With DFT-HSE06, we obtain for BiOsSe in P21/c, No. 14 a computed band-gap energy of 1.23 eV.

Calculations on SrMg(CO3)2 in R-3, No. 148 with DFT-r2SCAN yield a volumetric mass density of 3.36 g/cm3, an E_hull (compound itself excluded from the hull) of 10 meV atom⁻¹ and an E_coh of 5.91 eV per atom.

Calculations on ScNbGe in I4/mmm, No. 139 with DFT-r2SCAN yield an enthalpy of formation of -0.70 eV per atom.

With DFT-r2SCAN, we obtain for BaCu3S3 in Pm-3n, No. 223 an atomic volume of 19.3 Å3/atom.

Calculations on PbFeF7 in P21, No. 4 (transition: Néel) with PBE force theorem, mean field yield a mean-field T_N from force-theorem exchange parameters of 168 K.

Calculations on Y7Pt3 in P63mc, No. 186 with DFT-PBE yield an atomic volume of 27.0 Å3/atom.

Calculations on VRuAs in Pnma, No. 62 (double counting: fixed, kelvin: 600) with PBEsol+DMFT at 600 K with a fixed double counting, paramagnetic yield a charge gap of the paramagnetic DMFT solution of 0.0 eV, a DMFT mass renormalization of 2.3, an electronic specific heat coefficient γ per formula unit from dynamical mean-field theory of 19.6 mJ/(mol K²), a largest long-time local moment (z component, paramagnetic DMFT) of 1.2 μB and a maximum DMFT instantaneous local moment √⟨m_z²⟩ of 2.22 μB.

Calculations on Ca2Al2(B2O5)(BO3)2 in P-1 with DFT-r2SCAN yield a computed min. direct gap of 5.53 eV.

With DFT-r2SCAN, we obtain for VRu3H3 in P3m1, No. 156 a magnetic moment per atom of 0.00 μ_B/atom.

With DFT-r2SCAN, we obtain for Lu3O4F in Cmc21, No. 36 a magnetic moment per atom of 0.00 μ_B/atom.

Calculations on ordered MnSe0.5S0.5 in I-42d, No. 122 with r²SCAN+rVV10 yield an atomic volume of 22.7 Å3/atom.

Calculations on Ba3Ni4Sb6 in C2/m, No. 12 with r²SCAN+rVV10 yield a computed band-gap energy of 0.00 eV.

With DFT-r2SCAN, we obtain for Mo3P (trimolybdenum phosphide) in I-42m, No. 121 a magnetic moment per atom of 0.00 μ_B/atom.

With r²SCAN+rVV10, we obtain for RbAuBr2 in Pnma, No. 62 an atomic volume of 33.0 Å3/atom.

Calculations on Pt2Te3 in R-3m, No. 166 (nonmagnetic calculation) with optB86b-vdW yield a volumetric mass density of 10.83 g/cm3 and an electronic density of states at the Fermi level N(E_F) of 0.535 per eV per atom.

Calculations on Hf2GeO6 in P321 with DFT-HSE06 yield an atomic volume of 11.3 Å3/atom.

Calculations on KCdSb in Pnma with DFT-PBE yield a volumetric mass density of 4.81 g/cm3, an E_hull (compound itself excluded from the hull) of -102 meV atom⁻¹, an E_coh of 1.85 eV per atom and an electronic density of states at the Fermi level N(E_F) of 0.00 per eV per atom.

Calculations on Na2SO3 (sodium sulfite) in P-3, No. 147 (compare: mixture) with PBE against the same mixture yield a formation energy from competing phases (GGA-PBE) of 49 meV atom⁻¹.

With r²SCAN+U, we obtain for Ca5Mn2O7 in R-3m a maximum local magnetic moment of 4.31 μB, a μ_0M of 0.00 T and an E(lowest non-FM order) − E(FM) of -38 meV per magnetic atom.

With DFT-r2SCAN, we obtain for Y3RhIr2Sn3 in P-62m, No. 189 (nonmagnetic calculation) a rigidity modulus of 51 GPa and a Young's modulus of elasticity of 134 GPa.

Calculations on KAgTe2 in P4/nmm, No. 129 with DFT-r2SCAN yield a volumetric mass density of 5.28 g/cm3, an E_hull (compound itself excluded from the hull) of 10 meV atom⁻¹, an E_coh of 2.65 eV per atom and an electronic density of states at the Fermi level N(E_F) of 0.40 per eV per atom.

Calculations on Mn2CoAs in I41/amd with DFT-r2SCAN yield a current spin polarization along the optimal direction of 0.0 %, a maximal altermagnetic spin-splitting energy of 0.00 eV and an average altermagnetic (AM) splitting of opposite-spin bands of 0.000 eV.

With DFT-r2SCAN, we obtain for NdMn6Sn6 in Immm, No. 71 (remark: 4f moments left out) a maximum local magnetic moment of 3.82 μB, a μ_0M of 0.95 T, an unsigned degree of spin polarisation at E_F of 28 % and an E(lowest non-FM order) − E(FM) of 9 meV per magnetic atom. In experiments on it, the saturation moment per atom is 1.154 μB (2 K, magnetization isotherms).

With r²SCAN+U, we obtain for Cs2V2ClF5 in Amm2, No. 38 an atomic volume of 20.6 Å3/atom.

Calculations on Na2GeVO5 in P4/nmm, No. 129 with DFT-HSE06 yield an atomic volume of 12.5 Å3/atom.

With DFT-r2SCAN, we obtain for LiV2F6 in P-31c a maximum local magnetic moment of 2.01 μB, a μ_0M of 0.60 T, an unsigned degree of spin polarisation at E_F of 100 % and an E(lowest non-FM order) − E(FM) of 7 meV per magnetic atom.

Calculations on NaLu3O4I2 in Cmcm, No. 63 with DFT-PBE yield an enthalpy of formation of -2.59 eV per atom.

With r²SCAN+U, we obtain for Co2WCl7 in P2/c, No. 13 a volumetric mass density of 3.29 g/cm3 and an E_hull (compound itself excluded from the hull) of 18 meV atom⁻¹.

With DFT-HSE06, we obtain for cubic double perovskite Cs2NaBiF6 a magnetic moment per atom of 0.00 μ_B/atom.

Calculations on K2BaS2 in P-3m1, No. 164 with DFT-HSE06 yield a computed min. direct gap of 3.60 eV.

With DFT-PBE, we obtain for Cu4FeS10 in C2/m a magnetic moment per atom of 0.00 μ_B/atom.

With r²SCAN+rVV10, we obtain for Hg3AsSe4Cl in P63mc, No. 186 a volumetric mass density of 7.10 g/cm3, an E_hull (compound itself excluded from the hull) of 5 meV atom⁻¹ and an E_coh of 2.28 eV per atom.